{"formula": "theta-Ga2Cu", "case": "+1.5% biaxial strain in the (001) plane", "xc": "DFT (LDA)", "volume [Å³/atom]": 15.0, "lab value": "unstrained Ga2Cu (P4/mmm): volume = 15.59 Å³/atom (diffraction)"}